cubic MnCo3Se4 (space group P-43m); LDA; net spin moment 0.10 Bohr magnetons per atom
HgBeZn2S2Se2 (space group P2), +1.5% shear strain between [001] and [010]; GW (G0W0@HSE06); calculated Eg^dir 2.436 eV
Sr4Ga6O12Te (space group I-43m), on the lattice of Sr4Al6O12Te; HSE06; lowest optical phonon frequency at Γ (imaginary shown as negative) -62.74 cm^-1
cubic HfTa3P4 (space group Pm-3m); HSE06; calculated bandgap 0.00 eV
monoclinic Mg4Ga2AsPN8 (space group Pm); PET-MAD-S 1.6 (machine-learned potential); transverse wave speed cT in a polycrystalline solid 4.586 km s⁻¹; θD from the mean sound velocity 674.9 K
MgVBr4 (space group P2/m); HLE17; net spin moment 0.50 Bohr magnetons per atom
ZnHg5Te6 (space group I222); HSE06 (remark: doubtful: it includes the strain energy of another functional's geometry); formation energy referenced to the P6422 phases of ZnTe and HgTe 3.628 meV atom⁻¹
orthorhombic tin(IV) oxide (space group Pbca), +1% biaxial strain parallel to (001); CAM-B3LYP (remark: doubtful: this method may have relaxed the cell to another structure than the given one; without LO-TO splitting); top zone-centre optical mode 743 cm^-1; vs experiment: unstrained SnO2 (P42/mnm): highest zone-centre phonon = 781 cm⁻¹ (Raman)
zircon lutetium vanadate, uniaxial ε_[001] = +2.4%, ε⊥ = 0; HSE06+BSE (remark: doubtful); lowest direct exciton binding energy 1.077 eV; lowest dipole-allowed exciton energy 3.886 eV; n at 589 nm including e–h interaction 2.196
tetragonal Cs2MgSnTe4 (space group I-42m); r²SCAN; hole eff. mass (directional harmonic avg.) 0.601 mₑ
monoclinic Na2Li2TiO4 (space group C2/m); PBEsol; atomic volume 10.9 Å3/atom
tetragonal CoAgNi4Ga2 (space group I4/mmm); PBEsol+DMFT; largest lasting magnetic moment of any d shell in the paramagnetic regime 1.500 μ_B; largest instantaneous d-shell moment m_inst 1.799 μ_B; quasiparticle mass renormalization 3.444
tetragonal ScHfZnGa (space group P4mm); PBEsol; bulk modulus K 104 GPa
SrCaBi2O6 (space group R3); r²SCAN (remark: without LO-TO splitting); top zone-centre optical mode 612 cm^-1
rhombohedral CoAlF6 (space group R-3); r²SCAN; net spin moment 0.50 Bohr magnetons per atom
CsCl-type RuSi (space group Pm-3m); PBEsol; atomic volume 12.3 Å3/atom